Calculated properties

| crystal | symmetry | case | method | remark | result | experimental value |
|---|---|---|---|---|---|---|
| calcium selenide | Fm-3m | on the lattice of PbSe | HSE | - | calculated E_g (direct) 3.793 eV | unstrained CaSe (Fm-3m): smallest direct gap 4.9 eV (at an unstated temperature) |
| Pb3Cd2S4Se | R3m | - | GGA-PBE | - | average electron effective mass 0.19 m₀ | - |
| scheelite-type hafnium orthosilicate | I41/a | - | GGA-PBE | - | volume per atom 9.9 Å³ per atom | HfSiO4 (I41/amd): volume 10.73 Å³/atom (diffraction) |
| NbMoSe2Te2 | - | atomically thin sheet, +3% biaxial strain in its plane | r²SCAN+rVV10 | - | density of states within about 0.2 eV of the Fermi energy 0.475 states/eV per atom | - |
| SnReSe4 | P2/m | - | PET-OMat-S (machine-learned potential) | doubtful: it includes the strain energy of another functional's geometry | heat of formation -0.18 eV/atom | - |
| beta-zirconium | - | at 0.5 GPa | PET-OMat-S (machine-learned potential) | - | volume per atom 22.6 Å³ per atom | Zr (Im-3m) at ambient pressure: volume 23.72 Å³/atom (diffraction) |
| Zr2Ti3N5 | R-3m | +3% biaxial strain in the (0001) plane | GGA-PBEsol | - | out-of-plane strain ε_⊥ for the (0001) orientation -2.335 % | - |
| ZrNbC2 | R-3m | -0.75% uniaxial strain along [0001] | GGA-PBE | - | density of states at the Fermi energy 0.325 states/eV per atom; average v_F 6.737 10⁵ m/s; strain energy 0.969 meV atom⁻¹; uniaxial tensile stress (negative in compression) -3.170 GPa | - |
| Hf2Zr3S10 | - | atomically thin sheet, +1.2% biaxial strain in its plane | HSE06@PBE | - | EA 4.72 eV | - |
| InBN2 | R3m | at 8 GPa | GGA-PBE | without LO-TO splitting | ω_max(Γ) 1170 cm⁻¹ | - |
| ScGaN2 | P3m1 | - | r²SCAN | doubtful: it includes the strain energy of another functional's geometry | heat of formation -1.23 eV/atom | - |
| rock-salt PbTe | Fm-3m | +2.4% uniaxial strain along [001], other dimensions held | GGA-PBEsol | - | strain energy 6.824 meV atom⁻¹; uniaxial tensile stress (negative in compression) 2.619 GPa | - |